Computed values

GdS₂(001) slab (space group #14), 3.9 Å thick | PBEsol | largest local magnetic moment (spin contribution): 6.910 μB
GdNbO₄ (space group #13) | HSE06 | largest local magnetic moment (spin contribution): 6.939 μB
NiF3 (space group R-3) | r²SCAN | largest local magnetic moment (spin contribution): 1.609 μB
CrLaO₃ (space group #167) | PBEsol | largest local magnetic moment (spin contribution): 2.529 μB [experimental value: CrLaO3 (Pnma): ordered moment = 2.8 μB (powder, for Cr, neutron diffraction)]
Cu2Te2O5Cl2 (space group P-4) | TASK (remark: not the ground state) | largest local magnetic moment (spin contribution): 0.632 μB [experimental value: ordered moment = 0.88 μB (single crystal, for Cu, 2 K, single-crystal neutron diffraction with polarimetry)]
scheelite-type MoO₄Sr, point defect H_O, H doping level: 6.25% | HSE06 (remark: doubtful: differences from other cells or methods may come from unequal k-meshes, smearings or other settings) | largest local magnetic moment (spin contribution): 0.463 μB
BaF₈Mo₂(010) slab (space group #71), 12.5 Å thick | WC (remark: not the ground state) | largest local magnetic moment (spin contribution): 2.422 μB
Mg₄O₅V (space group #87) | PBEsol+SOC (remark: not the ground state) | largest local magnetic moment (spin contribution): 2.541 μB | max. abs. orbital moment on a single atom: 0.031 μB
CoMnO₄(110) slab (space group #74), 6.0 Å thick | r²SCAN+rVV10 | largest local magnetic moment (spin contribution): 2.623 μB
Ti5V3C2N2 (space group Cm), (010) surface, 10.2 Å film | PBEsol (remark: doubtful: differences from other cells or methods may come from unequal k-meshes, smearings or other settings) | largest local magnetic moment (spin contribution): 0.598 μB
CNiO₃ (space group #167) | PBEsol (remark: not the ground state) | largest local magnetic moment (spin contribution): 1.590 μB [experimental value: ordered moment = 1.9 μB (for Ni, at 4.5 K, by neutron diffraction, on a powder)]
Ba₂O₂RuSe₂(010) slab (space group #12), 4.0 Å thick | HSE06 | largest local magnetic moment (spin contribution): 1.211 μB
B-type O₃Sc₂, vanadium replacing scandium (site 3 of 3), substitution level 1/12 | PBEsol (remark: doubtful: two programs disagree under PBEsol) | largest local magnetic moment (spin contribution): 1.707 μB
AgAsMn₂Te₄ (space group #121) | optB86b-vdW (remark: not the ground state) | largest local magnetic moment (spin contribution): 4.074 μB
CdCl2-type CoCl2 (space group R-3m) | r²SCAN | largest local magnetic moment (spin contribution): 2.559 μB [experimental value: ordered moment = 3.1 μB (rhombohedral, for Co, neutron diffraction)]
Li2NiO6I (space group R3) | r²SCAN | largest local magnetic moment (spin contribution): 1.927 μB
F₄IrO₂Rb₂(110) slab (space group #12), 10.3 Å thick | HSE06 (remark: doubtful: the cells may be in different spin or electronic states, so their differences needn't come from the stated change) | largest local magnetic moment (spin contribution): 0.435 μB
CsI₃V(101̄0) slab (space group #194), 13.8 Å thick | PBEsol (remark: not the ground state) | largest local magnetic moment (spin contribution): 2.693 μB
AgMnO₂(100) slab (space group #12), 10.7 Å thick | r²SCAN+rVV10 (remark: not the ground state) | largest local magnetic moment (spin contribution): 3.732 μB
Hf₂Se₁₀V₂Zr (space group #12) | HSEsol | largest local magnetic moment (spin contribution): 1.666 μB
orthorhombic GdO₃V(100) slab, 5.6 Å thick | r²SCAN (remark: not the ground state) | largest local magnetic moment (spin contribution): 6.776 μB
Bi₂F₈Ni, freestanding sheet | r²SCAN | largest local magnetic moment (spin contribution): 1.751 μB
TiIr2RhAl4 (space group R-3m), (11-20) surface, 8.5 Å film | HSE06 (remark: not the ground state; doubtful) | largest local magnetic moment (spin contribution): 0.529 μB
CeSbTe, (001)-oriented film, ≈9 Å thick, Te → Se substitution at the outermost Te sites | HSE06 | largest local magnetic moment (spin contribution): 0.998 μB